{"formula": "SrGa2Se4", "sg": "Cccm", "xc": "GGA-PBEsol", "electron effective mass m* [m_e]": 0.34}
{"formula": "AgNi", "sg": "P4/mmm", "case": "ε_[001] = +2.4%, uniaxial", "xc": "GGA-PBEsol", "N(E) within ~0.2 eV of EF [states/eV per atom]": 1.444, "avg. Fermi velocity vF [10⁵ m/s]": 2.568, "spin polarization ratio near the Fermi energy [%]": -52.94, "maximum local spin moment [Bohr magnetons]": 0.273, "strain energy per atom [meV/atom]": 1.759, "tension-positive uniaxial stress [GPa]": 1.888}
{"formula": "AsPSiZn", "sg": "R3m", "case": "-1% equibiaxial strain in (0001)", "xc": "GGA-PBE", "cell length a [Å]": 3.864, "c lattice constant [Å]": 19.21, "ρ_calc [g/cc]": 3.998, "avg. NN distance rNN [Å]": 2.345, "shortest As–neighbor distance in the first coordination shell [Å]": 2.305, "longest As bond length in the first coordination shell [Å]": 2.368}
{"formula": "O₄SiTi", "sg": "Cmmm", "case": "-1.5% equibiaxial strain in (010)", "xc": "HSE03", "calculated bandgap [eV]": 2.4}
{"formula": "NiCO3", "sg": "R-3c", "case": "+3% shear strain between [11-20] and [1-100]", "xc": "mBJ", "total magnetic moment per atom [μB/atom]": 0.0}
{"formula": "CuF₄LiNi", "sg": "Imma", "xc": "PBE+U", "enthalpy of formation [eV/atom]": -2.2}
{"formula": "HfSi₄WZr₂", "sg": "Pm", "xc": "SevenNet-0 (machine-learned potential)", "enthalpy of formation [eV/atom]": -0.7}
{"formula": "LaO₃Y", "sg": "P3m1", "case": "ε_[0001] = -0.75%, uniaxial", "xc": "GGA-PBE", "atomic volume [Å3/atom]": 15}
{"formula": "ordered ReSe₁.₅Te₀.₅", "sg": "P3̄m1", "xc": "PBE+D3(BJ)", "remark": "without LO-TO splitting", "ω_max(Γ) [cm⁻¹]": 241}
{"formula": "Be₂N₂Zn", "sg": "P3̄m1", "xc": "GGA-PBEsol", "atomic volume [Å3/atom]": 8}
{"formula": "SnZrSe4", "sg": "P-3m1", "xc": "revPBE", "calculated bandgap [eV]": 0.3}
{"formula": "KLi₂PS₄", "sg": "I4̄2m", "xc": "DFT-LDA", "enthalpy of formation [eV/atom]": -1.2}
{"formula": "α-MoSi₂", "sg": "I4/mmm", "case": "+1.5% equibiaxial strain in (110)", "xc": "GGA-PBE", "remark": "without LO-TO splitting", "ω_max(Γ) [cm⁻¹]": 402, "experimental value": "unstrained MoSi2 (I4/mmm): highest zone-centre phonon = 440 cm⁻¹ (Raman scattering)"}
{"formula": "CdGeNa₂O₄", "sg": "I4̄m2", "case": "at 3 gigapascals", "xc": "HSE06@PBE", "calculated min. direct gap [eV]": 3.284}
{"formula": "AgMo₆Pt", "sg": "Pm3̄", "xc": "GGA-PBEsol", "atomic volume [Å3/atom]": 15}
{"formula": "B₂CoV", "sg": "I4̄m2", "case": "at 7.5 gigapascals", "xc": "PET-MAD-S 1.6 (machine-learned potential)", "atomic volume [Å3/atom]": 8}
{"formula": "fluorite-type NiSi₂", "case": "+2.4% equibiaxial strain in (001)", "xc": "GGA-PBE", "ρ_calc [g/cc]": 4.639, "avg. NN distance rNN [Å]": 2.374, "shortest Si–neighbor distance in the first coordination shell [Å]": 2.374, "longest Si bond length in the first coordination shell [Å]": 2.374, "ε⊥ (normal to the (001) plane) [%]": -3.147, "experimental value": "unstrained NiSi2 (Fm-3m): density = 4.83 g/cm³"}
{"formula": "ordered Zr₀.₅Ti₀.₅N", "sg": "P6̄m2", "case": "input structure in space group P3m1", "xc": "GGA-PBEsol", "N(E) within ~0.2 eV of EF [states/eV per atom]": 0.279, "relative energy vs. the P6̄m2 polymorph [meV/atom]": 0.00}
{"formula": "AgNi₂Rh", "sg": "P3m1", "xc": "PET-OMat-S (machine-learned potential)", "lowest q = 0 optical phonon frequency ν_opt (minus sign if imaginary) [cm⁻¹]": 58.69}
{"formula": "As₂Pd", "sg": "I4/mmm", "case": "-1.2% equibiaxial strain in (001)", "xc": "PBE+D3(BJ)", "atomic volume [Å3/atom]": 17, "experimental value": "unstrained As2Pd (Pa-3): volume = 17.81 Å³/atom (diffraction)"}
{"formula": "B₂CoNi", "sg": "P4/mmm", "xc": "GGA-PBE", "calculated bandgap [eV]": 0.0}
{"formula": "CsLaSn2O6", "sg": "I-42m", "xc": "GGA-PBEsol", "calculated min. direct gap [eV]": 1.016}
{"formula": "In4Ga4As7Sb", "sg": "Amm2", "case": "-2.4% uniaxial strain along [100], other dimensions held", "xc": "GGA-PBEsol", "avg. NN distance rNN [Å]": 2.506, "shortest Ga–neighbor distance in the first coordination shell [Å]": 2.459, "longest Ga bond length in the first coordination shell [Å]": 2.580}
{"formula": "zinc-blende GaAs", "sg": "F-43m", "xc": "r²SCAN", "calculated bandgap [eV]": 1.0, "experimental value": "band gap = 1.43 eV (sphalerite, at Γ)"}